DFT results

According to r2SCAN, Cu₃PTe₄ (I-42m, No. 121) has a V/N of 25.6 Å³ per atom.

According to rev-vdW-DF2, rutile MoO₂ has a V/N of 11.5 Å³ per atom. As measured, it has a volume of 11.02 Å³/atom (diffraction).

According to PBEsol, Li₃InSe₂ (Cmme, No. 67) (under 1 GPa pressure) has a V/N of 23.6 Å³ per atom.

At the PBE level, Sn₃In₂Ag₂Au₃ (C2/m, No. 12) shows a V/N of 24.2 Å³ per atom.

According to PBEsol, ZnO (F-43m) has a V/N of 11.8 Å³ per atom. In the lab, ZnO (P63mc) shows a volume of 11.90 Å³/atom (293 K, diffraction).

According to LDA, InAg (C2/m, No. 12) has a V/N of 19.5 Å³ per atom.

At the PET-OMAD-S (machine-learned potential) level, La2PbS4 (I-42d) (-2.4% biaxial strain in the (110) plane) shows a V/N of 23.1 Å³ per atom.

At the PBE level, In₂Ni₄MnSc (R-3m, No. 166) ((0001) biaxial strain, ε = +1.5%) shows a V/N of 15.0 Å³ per atom.